Calculated properties

Within DFT (LDA), orthorhombic CsNa2SbSe2S2 in Fmm2 (remark: doubtful: it includes the strain energy of another functional's geometry) is found to have a formation energy per atom of -0.82 eV per atom.
Cs2LiInI4 in P2/m was studied in CAM-B3LYP, where its calculated Eg^dir equals 6.161 eV.
Within DFT (r2SCAN), trigonal CaCr2As2 in P-3m1 (remark: not the ground state) is found to have a frequency of the lowest Γ-point optical mode (negative values denote imaginary frequencies) of 102.6 cm⁻¹.
Within EAM (force field), orthorhombic Ag5Cu in Pmmm is found to have a frequency of the lowest Γ-point optical mode (negative values denote imaginary frequencies) of 47.58 cm⁻¹.
tetragonal AuTaF6 in P42/mcm was studied in hybrid DFT (HSE06), where its calculated Eg^dir equals 3.631 eV.
Ba2In in I4/mcm was studied in DFT (PBEsol), where its density of states within about 0.2 eV of the Fermi energy equals 1.059 states/eV per atom, its Voigt–Reuss–Hill shear modulus equals 8.72 GPa, its Young's modulus (Voigt–Reuss–Hill average) equals 22.52 GPa, its elastic tensor component C11 equals 27.69 GPa, its elastic tensor component C12 equals 16.53 GPa and its elastic tensor component C13 equals 9.90 GPa.
Within MACE-MPA-0 (machine-learned potential), tetragonal MgY2Cu in P4/mmm is found to have a Voigt–Reuss–Hill shear modulus of 24.18 GPa, a Young's modulus (Voigt–Reuss–Hill average) of 62.50 GPa, an elastic tensor component C11 of 79.75 GPa, an elastic tensor component C12 of 35.82 GPa, an elastic tensor component C13 of 42.25 GPa and an elastic tensor component C33 of 56.09 GPa.
Within SevenNet-l3i5 (machine-learned potential), monoclinic CsRbOsO2F4 in Cm (-3% equibiaxial strain in (001)) is found to have a strain energy of 4.064 meV atom⁻¹ and an average in-plane normal stress (+ tensile, − compressive) of -1.153 GPa.
Within DFT (PBEsol), orthorhombic Y2ScInN4 in Cmmm (+2.4% equibiaxial strain in (001)) (remark: doubtful) is found to have an average ε∞ of 10.42 and a n∞ (orientational average) of 3.228.
Within MACE-MPA-0 (machine-learned potential), trigonal Ta5NbC3 in P3m1 is found to have a formation energy per atom of -0.62 eV per atom.
Within DFT (r2SCAN), rhombohedral strontium zinc oxide (SrZnO2) in R-3m is found to have a formation energy per atom of -2.18 eV per atom.
HfTaNbAu in F-43m was studied in DFT (r2SCAN), where its density of states within about 0.2 eV of the Fermi energy equals 0.844 states/eV per atom, its average vF equals 3.411 10⁵ m/s, its directionally averaged bare plasma frequency equals 4.342 eV and its mean ρ0 × λ over crystal directions equals 10.55 10⁻¹⁶ Ω m².
Within r2SCAN0, orthorhombic Y2S2BrI in Pmm2 (cell parameters taken from Sc2S2BrI) is found to have a calculated E_gap of 3.82 eV.
Within PET-MAD-S 1.6 (machine-learned potential), Y3PdAg2 in P4/mmm (at 0.5 GPa) (remark: without LO-TO splitting) is found to have a highest optical phonon frequency at Γ of 160 cm⁻¹.
Within MS-PBEl, rhombohedral Nb2CoIr3 in R-3m (remark: doubtful) is found to have a formation energy per atom of -0.32 eV per atom.
tetragonal SrPbP in P4/nmm (P = 3 GPa) was studied in hybrid DFT (HSE06), where its density of states within about 0.2 eV of the Fermi energy equals 0.219 states/eV per atom.
Within DFT (PBEsol), monoclinic LaAg3Zn in Cm is found to have a density of states within about 0.2 eV of the Fermi energy of 0.497 states/eV per atom, a Voigt–Reuss–Hill shear modulus of 14.49 GPa, a Young's modulus (Voigt–Reuss–Hill average) of 40.97 GPa, a directionally averaged bare plasma frequency of 4.270 eV, a mean ρ0 × λ over crystal directions of 15.33 10⁻¹⁶ Ω m² and a Poisson's ratio (Voigt–Reuss–Hill average) of 0.413.
monoclinic RuPSe in P21/c was studied in PET-OMAD-S (machine-learned potential), where its Voigt–Reuss–Hill shear modulus equals 104.4 GPa, its Young's modulus (Voigt–Reuss–Hill average) equals 256.7 GPa, its Poisson's ratio (Voigt–Reuss–Hill average) equals 0.230, its longitudinal sound velocity vl (polycrystalline) equals 6.390 km/s, its polycrystalline transverse sound velocity equals 3.784 km/s and its ΘD (elastic) equals 495.0 K.
In experiments on unstrained ZnWO4 (P2/c), the highest zone-centre phonon is 906.9 cm⁻¹ (Raman scattering). Within DFT (r2SCAN), sanmartinite (zinc tungstate) (+2% [010] uniaxial strain) (remark: without LO-TO splitting) is found to have a highest optical phonon frequency at Γ of 898 cm⁻¹.
Within DFT (LDA), trigonal CaTlSbCl6 in P312 (remark: doubtful: it includes the strain energy of another functional's geometry) is found to have a formation energy per atom of -1.55 eV per atom.
Within MACE-MPA-0 (machine-learned potential), Fe2Ni4MgHgN2 in I4/mmm is found to have a Voigt–Reuss–Hill shear modulus of 61.07 GPa, a Young's modulus (Voigt–Reuss–Hill average) of 160.2 GPa, a highest phonon frequency at q = 0 for the cell used in the calculation of 581.0 cm⁻¹, an enthalpy of mixing ΔH_mix from the P4/mmm end members FeNi2HgN and FeNi2MgN of 1.494 meV atom⁻¹, a Poisson's ratio (Voigt–Reuss–Hill average) of 0.311 and a longitudinal sound velocity vl (polycrystalline) of 5.097 km/s.
Within OFR2, orthorhombic Sc2ZrMg in Pmm2 is found to have a formation energy per atom of 0.05 eV per atom.
tetragonal Al4SbAsBi2 in I-4 (cell parameters taken from Ga4SbAsBi2) was studied in MACE-MPA-0 (machine-learned potential) (remark: without LO-TO splitting), where its highest optical phonon frequency at Γ equals 288 cm⁻¹.
tetragonal SrRh2P2 in I4/mmm was studied in WC, where its density of states within about 0.2 eV of the Fermi energy equals 0.585 states/eV per atom.
Experiment gives unstrained YVO4 (I41/amd) a highest zone-centre phonon of 891.1 cm⁻¹ (Raman). wakefieldite (yttrium orthovanadate) (+3% [001]/[100] shear strain) was studied in hybrid DFT (HSE06) (remark: without LO-TO splitting), where its highest optical phonon frequency at Γ equals 940 cm⁻¹.
Within RS-DDH, tetragonal CsRbCa2P2 in P4mm is found to have a calculated E_gap of 2.48 eV.
Within HSE06+BSE, hexagonal BaZnCO3F2 in P63/m is found to have a binding energy of the first direct exciton of 2.138 eV and a n(589 nm) with excitonic effects of 1.739.
Within PET-OMAD-S (machine-learned potential), cubic Y3SnSb4 in Pm-3m is found to have a formation energy per atom of -0.84 eV per atom.
Within DFT (r2SCAN), tetragonal La2AlTe in P4/mmm is found to have a density of 5.313 g/cm^3, a nearest-neighbor distance averaged over all atoms of 3.228 Å, a unit-cell parameter a of 4.575 Å, a cell length c of 6.456 Å and an average of the 6 shortest interatomic distances from the Al site of 3.233 Å.
Within DFT (PBEsol), cubic Na3TeH in Pm-3m is found to have a frequency of the lowest Γ-point optical mode (negative values denote imaginary frequencies) of 104.4 cm⁻¹, an average ε∞ of 4.834, a n∞ (orientational average) of 2.199 and a refractive index difference ne − no of 0.000.
tetragonal InGa2P3 in I-4m2 (P = 4 GPa) was studied in DFT (PBEsol) (remark: without LO-TO splitting), where its highest optical phonon frequency at Γ equals 376 cm⁻¹.
Within r2SCAN-L, SnIn2S2Te2 in R3m is found to have a calculated E_gap of 0.00 eV.